Calculated properties

## Cu$_{2}$In (Cmcm), 8 GPa
DFT (LDA) results
calculated band-gap energy: 0.00 eV

## BeMg$_{3}$S$_{2}$SeTe (Cm)
hybrid DFT (HSE06) results
calculated band-gap energy: 3.44 eV

## Br$_{2}$ClSc (P1)
HSE06+D3 results
calculated band-gap energy: 4.54 eV

## CoNi (Pm-3m)
r²SCAN+SOC results
calculated band-gap energy: 0.00 eV

## BiSeZr (Immm), same cell size and shape as ZrSbSe
hybrid DFT (HSE06) results
calculated band-gap energy: 0.00 eV

## ordered In$_{0.375}$Ga$_{0.625}$Se$_{0.625}$S$_{0.375}$ (P3m1), (0001) biaxial strain, ε = -0.75%
HSE06+D3(BJ) results
calculated band-gap energy: 1.78 eV

## IrRuGe4 (P4/mmm)
hybrid DFT (HSE06) results
calculated band-gap energy: 0.00 eV

## As$_{2}$BRb$_{3}$ (C2/c), shear strain of +5.4% between the [001] and [010] directions
GLLB-SC results
calculated band-gap energy: 3.47 eV

## AlHfIr2 (Fm-3m), on the lattice of MgHfIr2
hybrid DFT (HSE06) results
calculated band-gap energy: 0.00 eV

## Si$_{2}$TaTi (P2/m), same cell size and shape as TiTaAl$_{2}$
SG4 results
calculated band-gap energy: 0.00 eV

## ordered Sc$_{0.5}$In$_{0.25}$Ga$_{0.25}$N (Amm2), uniaxial strain ∥ [100]: -2.4%
PBE0 results
calculated band-gap energy: 3.19 eV

## AuGaMn (P6$_{3}$/mmc)
hybrid DFT (HSE06) results
calculated band-gap energy: 0.00 eV

## BrClILi$_{3}$ (Cc)
evGW@r²SCAN results
calculated band-gap energy: 7.59 eV

## In3GaN2As2 (Cmm2)
DFT (r2SCAN) results
calculated band-gap energy: 0.00 eV

## Cd2SnO4 (Pbam), +2.4% shear strain between [001] and [010]
DFT (r2SCAN) results
calculated band-gap energy: 1.14 eV

## ordered BaCdSi$_{0.25}$Ge$_{0.75}$ (I4mm)
HISS+SOC results
calculated band-gap energy: 0.00 eV

## MnTe (Cmc2$_{1}$), uniaxial strain ∥ [100]: +0.8%
hybrid DFT (HSE06) results
calculated band-gap energy: 2.96 eV
lab value: unstrained MnTe (P63/mmc): band gap 1.3 eV (approximate)

## Ba$_{3}$S$_{4}$Sn (Pmm2), 2 GPa
HSE12s+SOC results
calculated band-gap energy: 1.09 eV

## B2PSb (R3m), at 12 GPa
OFR2 results
calculated band-gap energy: 0.25 eV

## ordered AgIn$_{2.5}$Al$_{0.5}$ (I4/mmm)
HSE12s results
calculated band-gap energy: 0.00 eV

## ordered Cs$_{0.5}$Rb$_{1.5}$KAs (P3m1), uniaxial strain ∥ [0001]: -2%
rev-vdW-DF2 results
calculated band-gap energy: 0.00 eV

## AgCdTiZn (P4mm)
DFT-PBEsol results
calculated band-gap energy: 0.00 eV

## CaCd$_{2}$Te$_{5}$Zn$_{2}$ (Imm2)
DFT (LDA) results
calculated band-gap energy: 1.04 eV

## ordered Ga$_{0.75}$Al$_{0.25}$P$_{0.5}$As$_{0.5}$ (R3m)
hybrid DFT (HSE06) results
calculated band-gap energy: 1.95 eV

## ordered Sn$_{0.5}$Ge$_{0.25}$Si$_{0.25}$ (R3m), (0001) biaxial strain, ε = -3%
hybrid DFT (HSE06) results
calculated band-gap energy: 0.50 eV

## ordered TiRh$_{2}$Si$_{0.5}$Ge$_{0.5}$ (Cmmm), (001) biaxial strain, ε = +0.75%
DFT (r2SCAN) results
calculated band-gap energy: 0.00 eV

## O$_{4}$SnTi (Cmmm), same cell size and shape as HfSnO$_{4}$
hybrid DFT (HSE06) results
calculated band-gap energy: 2.97 eV

## ordered Ni$_{4}$Sn$_{0.5}$Ge$_{0.5}$ (C2/m)
hybrid DFT (HSE06) results
calculated band-gap energy: 0.00 eV

## ordered Mg$_{0.5}$Zn$_{0.5}$O (I4$_{1}$/amd), (001) biaxial strain, ε = -1.5%
hybrid DFT (HSE06) results
calculated band-gap energy: 3.63 eV
lab value: Mg0.5Zn0.5O (alloy, P63mc): band gap 4.5 eV (film)

## CuMo (Pmma)
r²SCAN+SOC results
calculated band-gap energy: 0.00 eV

## F$_{6}$IRb (R-3m)
hybrid DFT (HSE06) results
calculated band-gap energy: 5.23 eV

## InO$_{6}$ScZn$_{3}$ (R3m)
DSH results
calculated band-gap energy: 3.72 eV